Calculated properties

BaNb2Ni (P4/nmm)
functional: r²SCAN
volume: 22.2 Å³ per atom

monoclinic copper germanium sulfide
functional: r²SCAN
volume: 18.3 Å³ per atom

MgNaO6WY (No. 4)
functional: r²SCAN
volume: 11.4 Å³ per atom

beryllium telluride (No. 216)
functional: r²SCAN
volume: 22.6 Å³ per atom

beryllium selenate (No. 82)
functional: r²SCAN
volume: 12.9 Å³ per atom

Cu2LaPd (No. 63)
functional: r2SCAN+rVV10
volume: 19.0 Å³ per atom

AsF5Sr2Ti2 (No. 129)
functional: r2SCAN+U
volume: 17.0 Å³ per atom

Fe3Ge (Pmmn)
functional: r²SCAN
volume: 12.3 Å³ per atom
lab value: Fe3Ge (P63/mmc): volume 12.21 Å³/atom (diffraction)

Ge2Se4Ta (No. 164)
functional: r2SCAN+rVV10
volume: 22.9 Å³ per atom

Ca4O3 (No. 221)
functional: r²SCAN
volume: 16.4 Å³ per atom

CoNiO2 (No. 166)
functional: r2SCAN+U
volume: 9.4 Å³ per atom

Ba3N4Zn3 (No. 59)
functional: r²SCAN
volume: 20.0 Å³ per atom

TbTiVN4 (P-1)
functional: r²SCAN
volume: 13.7 Å³ per atom

NaO6PSc2 (No. 14), no spin
functional: r2SCAN+rVV10
volume: 11.7 Å³ per atom

Al2Ge (No. 139)
functional: r²SCAN
volume: 16.8 Å³ per atom

FIr2O3 (No. 2)
functional: r²SCAN
volume: 11.4 Å³ per atom

AsIrZr (No. 62)
functional: r2SCAN+rVV10
volume: 16.5 Å³ per atom

Se7Sn3 (No. 1)
functional: r2SCAN+rVV10
volume: 27.1 Å³ per atom

IrSbSc (No. 216)
functional: r²SCAN
volume: 20.9 Å³ per atom

Gd3Lu5O12 (R-3)
functional: r²SCAN
volume: 14.6 Å³ per atom

TaF (P-1)
functional: r²SCAN
volume: 15.7 Å³ per atom

K2Nb3SbO11 (C2/c)
functional: r²SCAN
volume: 12.4 Å³ per atom

Ir2WO6 (Pna21)
functional: B3LYP
volume: 11.2 Å³ per atom

Pd2HfTaSe6 (C2/m)
functional: r2SCAN+rVV10
volume: 22.8 Å³ per atom